Within PET-OMAD-S (machine-learned potential), AlInN<sub>3</sub>Sc (#107) (+1% [110] uniaxial strain) is found to have an atomic volume of 10.9 A^3/atom. GeMgO<sub>2</sub> (#6) was studied in PBE, where its atomic volume equals 15.3 A^3/atom. Within PBE, BiBrHgZn (#156) is found to have an atomic volume of 35.5 A^3/atom. InPS<sub>4</sub> (#82) (+3% [100] uniaxial strain) was studied in MACE-MPA-0 (machine-learned potential), where its atomic volume equals 25.9 A^3/atom. In the lab, unstrained InPS4 (I-4) shows a volume of 23.87 Å³/atom (diffraction). Within PET-MAD-S 1.6 (machine-learned potential), Cd<sub>4</sub>MgS<sub>5</sub> (#82) is found to have an atomic volume of 24.8 A^3/atom. Within SCAN, BaPbHf2O6 (Pmm2) (+0.8% uniaxial strain along [001]) is found to have an atomic volume of 14.2 A^3/atom. CdHg4S4Te (R3m) was studied in PBE, where its atomic volume equals 28.7 A^3/atom. MgO<sub>3</sub>Zn<sub>2</sub> (#12) was studied in PBEsol, where its atomic volume equals 9.6 A^3/atom. Within PBE, AlGaLa<sub>2</sub>O<sub>6</sub> (#123) (at a pressure of 7.5 GPa) is found to have an atomic volume of 11.1 A^3/atom. Within PBE, BaPbV2Se6 (P-6m2) (at 6 GPa) is found to have an atomic volume of 22.1 A^3/atom. HfO<sub>4</sub>Sn (#216) was studied in PBEsol, where its atomic volume equals 29.3 A^3/atom. Within PET-MAD-S 1.6 (machine-learned potential), CuPt-ordered As<sub>2</sub>GaIn (#160) is found to have an atomic volume of 25.7 A^3/atom. Within PBE, Sc (#191) is found to have an atomic volume of 24.5 A^3/atom. In experiments on Sc (P63/mmc), the volume is 25.00 Å³/atom (diffraction). BiGe<sub>2</sub>S<sub>5</sub>Sb (#160) (-0.8% [0001] uniaxial strain) was studied in rev-vdW-DF2, where its atomic volume equals 23.3 A^3/atom. Within EAM (force field), AgAl (#156) (remark: doubtful: it relaxed to a cell whose proportions differ from the given one's by over 8%) is found to have an atomic volume of 16.8 A^3/atom. In the lab, AgAl (R-3m) shows a volume of 17.18 Å³/atom (diffraction). Within PBEsol+D3, β-N<sub>4</sub>Sn<sub>3</sub> is found to have an atomic volume of 16.9 A^3/atom.